Within DFT-r2SCAN, NaTlBeF$_4$ (No. 82) is found to have a V/N of 16.4 Å^3/atom.
Within DFT-r2SCAN, tantala (No. 141) is found to have a mass per unit volume of 7.60 g cm⁻³, an E$_{compound}$ − E$_{competing}$ phases of -109 meV atom⁻¹ and a crystal binding energy relative to isolated atoms of 7.39 eV/atom. Experiment gives Ta2O5 (phase not stated) a density of 8.2 g/cm³ (given as specific gravity) and a cohesive energy of 7.16 eV per atom (atomization enthalpy at 298 K, from measured heats, thermochemical cycle).
Na$_2$SrAgH$_5$ (No. 140) was studied in DFT-r2SCAN, where its calculated bandgap equals 2.65 eV.
tetragonal SmPt₂Si₂ (P4/nmm) was studied in DFT-r2SCAN, where its mass per unit volume equals 11.33 g cm⁻³, its E$_{compound}$ − E$_{competing}$ phases equals -85 meV atom⁻¹ and its N(E$_F$) equals 0.45 per eV per atom.
Within our DFT code (r2SCAN), GaInPSb/InAs (cation first, ε = −1% in InAs) (remark: positive if it keeps its carrier in the second material) is found to have a valence-band offset ΔE$_v$ of -0.322 eV and a conduction-band offset ΔE$_c$ of 0.305 eV.
The (101) surface of Ba3Ca2LaSi3 (Pmmn) was studied in DFT-PBE, where its work function equals 2.32 eV.
Within r2SCAN+rVV10, trigonal lithium hexafluorozirconate is found to have a V/N of 10.8 Å^3/atom. Measurements on it find a volume of 11.12 Å³/atom (diffraction).
Within our DFT code (r2SCAN), the junction between iridium and the (110) face of GaAs is found to have an electron Schottky barrier of 0.757 eV. In experiments on Ir on GaAs, the Schottky barrier for electrons is 0.91 eV (300 K, n-type, highest reported value).
Within DFT-r2SCAN, marcasite-type iron diphosphide (No. 58) is found to have a mass per unit volume of 5.18 g cm⁻³, an E$_{compound}$ − E$_{competing}$ phases of -37 meV atom⁻¹ and a crystal binding energy relative to isolated atoms of 4.25 eV/atom. As measured, it has a density of 5.11 g/cm³ (loellingite, 298 K).
Sr$_2$TmTaO$_6$ (No. 14) was studied in DFT-r2SCAN, where its formation energy equals -3.52 eV/atom.
ZrCu2P2 (P-3m1) was studied in DFT-r2SCAN, where its V/N equals 15.4 Å^3/atom.
Within DFT-r2SCAN, a (1 1 0)-oriented Pd$_3$Bi$_2$S$_2$ surface (No. 199) (different surface termination) is found to have a surface energy per unit area of 0.59 J/m².
Within DFT-r2SCAN, LaPd (No. 225) is found to have a mass per unit volume of 7.45 g cm⁻³, an E$_{compound}$ − E$_{competing}$ phases of 71 meV atom⁻¹, a crystal binding energy relative to isolated atoms of 4.79 eV/atom and a N(E$_F$) of 0.59 per eV per atom.
ErAl$_2$Ge$_2$ (No. 164) was studied in DFT-r2SCAN, where its formation energy equals -0.47 eV/atom.
ZnTe–11% ZnSe solid solution with 10^17.87 cm⁻³ P doping, grown at 1000 °C (anion share 0.27) was studied in HSE (33% exact exchange) defect energies with mass action (remark: in holes, at the solubility limit), where its log10 of the maximum achievable doping in cm⁻³ equals 19.13.
1200 °C-grown Si with 10^18.5/cm³ B doping was studied in HSE (25% exact exchange in Si, 33% in Ge), where its E$_A$ − E$_V$ equals 0.0283 eV.
Within HSE06+D3, CsNaO (No. 129) is found to have a formation energy of -1.24 eV/atom.
β-pentalithium aluminate was studied in DFT-r2SCAN, where its V/N equals 9.2 Å^3/atom. Experimentally, Li5AlO4 (Pmmn) has a volume of 9.36 Å³/atom (diffraction).
The (100) surface of DyThAsS2 (Pnma) was studied in DFT-r2SCAN, where its work function equals 4.11 eV.
Heusler Co$_2$TiGe was studied in DFT-r2SCAN, where its formation energy equals -0.51 eV/atom. In experiments on it, the formation enthalpy is -0.615 eV per atom (give or take 0.039, at 298 K, by direct synthesis calorimetry).
Within RPBE, a (0 0 1)-oriented ordered W$_{0.5}$Mo$_{0.5}$C surface (No. 44) is found to have a DFT-RPBE adsorption energy E$_{ads}$ of N of -0.55 eV.
Zr$_2$SiP$_3$ (No. 115) was studied in DFT (LDA), where its mass per unit volume equals 5.23 g cm⁻³ and its N(E$_F$) equals 0.24 per eV per atom.
Within r2SCAN+rVV10, MgTaO2N (P21/m) is found to have a calculated minimum direct band gap of 2.63 eV.
VBO$_4$ (No. 82) was studied in r2SCAN+rVV10, where its mass per unit volume equals 2.63 g cm⁻³, its E$_{compound}$ − E$_{competing}$ phases equals 35 meV atom⁻¹ and its crystal binding energy relative to isolated atoms equals 6.27 eV/atom.
Within RPBE, a (1 1 0)-oriented Mn$_3$Ni$_4$Sb$_3$ surface (No. 44) is found to have a DFT-RPBE adsorption energy E$_{ads}$ of C of 1.98 eV, a DFT-RPBE adsorption energy E$_{ads}$ of O of -0.41 eV and a difference in energy of adsorption (C minus O) at the GGA-RPBE level of 2.38 eV.
ZnSe doped to 10^20.7 cm⁻³ with sodium, grown at 1000 °C in 10^−1 bar of hydrogen with the anion chemical potential a fraction 1 of the way from the anion-poor to the anion-rich limit, and subsequently annealed at 500 °C was studied in HSE (33% exact exchange) defect and phase energies in mass action, where its dopant chemical potential relative to saturation equals 0.795 eV.
orthorhombic BaTh₂IrPt₂ (Cmcm) was studied in DFT-PBE, where its V/N equals 26.4 Å^3/atom.
Be-doped BAs (10^19 cm⁻³) grown at 900 °C with an anion share of 1 was studied in VASP (PBEsol with hybrid band edges) (remark: in holes, at the solubility limit), where its log10 of the maximum achievable doping in cm⁻³ equals 19.22.
Within DFT-PBEsol, ⅔ N + ⅓ CH3 on the C face of 3C-SiC(111) at +0.8% strain is found to have a surface grafting energy of -0.367 eV per site.
Within DFT-r2SCAN, triclinic BaNbF₆ (P1̄) is found to have a V/N of 14.7 Å^3/atom.
Within our DFT code (r2SCAN), Si, doped with 10^19.3 cm⁻³ B, grown at 1200 °C is found to have a log10 of the p-type carrier density in 1/cm³ of 19.30, a log₁₀ of the solute saturation concentration in cm⁻³ of 20.15 and a dopant chemical potential relative to saturation of -0.333 eV.
CaTaSbO$_6$ (No. 149) was studied in DFT-r2SCAN, where its E$_b$ (hydrogenic donor) equals 84.66 meV, its effective donor Bohr radius a$_D$ equals 6.6 Å and its static relative permittivity ε$_r$ screening a point charge equals 13.2.